Simulation summary

MgZn5O6 (P-3m1, no. 164) by DFT (PBE) (remark: doubtful) -> average high-frequency dielectric constant 5.014, directionally averaged long-wavelength refractive index 2.239
Si2COS (Cc) by DFT (PBEsol) -> average high-frequency dielectric constant 5.321, directionally averaged long-wavelength refractive index 2.307
AlBAs2 (P-4m2, no. 115) by DFT (PBE) (remark: doubtful) -> average high-frequency dielectric constant 11.45, directionally averaged long-wavelength refractive index 3.384
ordered Cs0.5Rb0.5CdF3 (Fm-3m, no. 225) by DFT (PBE) -> average high-frequency dielectric constant 2.491, directionally averaged long-wavelength refractive index 1.578, birefringence Δn (ne − no) 0.000
CdI2-type magnesium iodide (P-3m1, no. 164) by PBE+D3(BJ) -> average high-frequency dielectric constant 4.365, directionally averaged long-wavelength refractive index 2.089, birefringence Δn (ne − no) -0.115
GeTiO3 (P4mm, no. 99) by DFT (PBE) -> average high-frequency dielectric constant 5.802, directionally averaged long-wavelength refractive index 2.409
Th4O4SeS3 (I4mm) by r2SCAN+D3(BJ) -> average high-frequency dielectric constant 6.897, directionally averaged long-wavelength refractive index 2.626
barium nonahydridorhenate (BaReH9) (P63/mmc, no. 194) by DFT (PBE) -> average high-frequency dielectric constant 3.720
ordered AlSb0.75As0.25 (P-43m, no. 215) by DFT (PBE) (remark: doubtful) -> average high-frequency dielectric constant 11.80
rhombohedral lanthanum aluminate (R-3c, no. 167) by DFT (PBE) -> average high-frequency dielectric constant 4.704, directionally averaged long-wavelength refractive index 2.169, birefringence Δn (ne − no) -0.021; vs experiment: electronic permittivity 4.51 (perovskite, single crystal, FTIR reflectivity with factorized TO-LO fit), refractive index 2 (at 1240 nm, spectroscopic ellipsometry)
sodium sulfate (Na2SO4) (Cmcm, no. 63) by DFT (PBEsol) -> average high-frequency dielectric constant 2.303, directionally averaged long-wavelength refractive index 1.518; vs experiment: Na2SO4 (Fddd): refractive index 1.485 (at 589 nm)
zincblende boron phosphide by DFT (PBE) -> average high-frequency dielectric constant 9.191, directionally averaged long-wavelength refractive index 3.032, birefringence Δn (ne − no) 0.000; vs experiment: electronic permittivity 7.8 (300 K), refractive index 3.1 (zincblende, 300 K)
ordered Sn0.5Si0.5HfO4 (P2, no. 3) by DFT (PBE) -> average high-frequency dielectric constant 4.483, directionally averaged long-wavelength refractive index 2.117
zinc silicon nitride (ZnSiN2) (P3m1, no. 156) by DFT (PBE) (remark: doubtful) -> average high-frequency dielectric constant 6.132
In2C3N6 (R-3c, no. 167) by DFT (PBEsol) -> average high-frequency dielectric constant 4.176, directionally averaged long-wavelength refractive index 2.043, birefringence Δn (ne − no) 0.644
wolframite InTaO4 (P2/c) by r2SCAN+D3(BJ) -> average high-frequency dielectric constant 4.495, directionally averaged long-wavelength refractive index 2.120
MgGeTi2O6 (R3) by DFT (PBEsol) -> average high-frequency dielectric constant 7.314
CsK2RbI2Br2 (I-4m2) by DFT (PBE) -> average high-frequency dielectric constant 2.604, directionally averaged long-wavelength refractive index 1.614, birefringence Δn (ne − no) -0.006
Ti2N2S (Cmc21, no. 36) by DFT (PBE) -> average high-frequency dielectric constant 7.811
ordered MgI0.75Br1.25 (Cm, no. 8) by PBE+D3(BJ) -> average high-frequency dielectric constant 3.748, directionally averaged long-wavelength refractive index 1.936
ordered MgSi0.5Ge0.5O3 (Cm, no. 8) by DFT (PBEsol) -> average high-frequency dielectric constant 3.176, directionally averaged long-wavelength refractive index 1.782
Na4MgTe2Cl2 (I4/mmm) by DFT (r2SCAN) -> average high-frequency dielectric constant 4.028
ordered Sn0.25Si0.5Ge0.25O2 (P1, no. 1) by DFT (PBEsol) -> average high-frequency dielectric constant 2.743, directionally averaged long-wavelength refractive index 1.656
BeZn2Te3 (Imm2, no. 44) by DFT (PBEsol) -> average high-frequency dielectric constant 8.508, directionally averaged long-wavelength refractive index 2.917
Na3SbS4 (I-43m) by DFT (r2SCAN) -> average high-frequency dielectric constant 4.366, directionally averaged long-wavelength refractive index 2.090, birefringence Δn (ne − no) 0.000
Cu3TaSe3S (R3m, no. 160) by DFT (r2SCAN) -> average high-frequency dielectric constant 6.408, directionally averaged long-wavelength refractive index 2.531
Mg3BeO4 (Cm, no. 8) by DFT (PBE) -> average high-frequency dielectric constant 3.053, directionally averaged long-wavelength refractive index 1.747
ScInAlN3 (P3m1, no. 156) by DFT-LDA -> average high-frequency dielectric constant 8.385, directionally averaged long-wavelength refractive index 2.896, birefringence Δn (ne − no) 0.004
ordered Cs0.25Rb0.75H (Pm-3m, no. 221) by DFT (PBEsol) -> average high-frequency dielectric constant 3.045, directionally averaged long-wavelength refractive index 1.745, birefringence Δn (ne − no) 0.000
SiGeC2 (Cm) by DFT (PBEsol) -> average high-frequency dielectric constant 7.619, directionally averaged long-wavelength refractive index 2.760
ordered Sr0.25Ca0.75Se (Pm-3m, no. 221) by DFT (PBEsol) -> average high-frequency dielectric constant 5.742, directionally averaged long-wavelength refractive index 2.396, birefringence Δn (ne − no) 0.000
Mg3Zn2CdTe6 (P31m, no. 157) by DFT (PBEsol) (remark: doubtful) -> average high-frequency dielectric constant 7.135, directionally averaged long-wavelength refractive index 2.671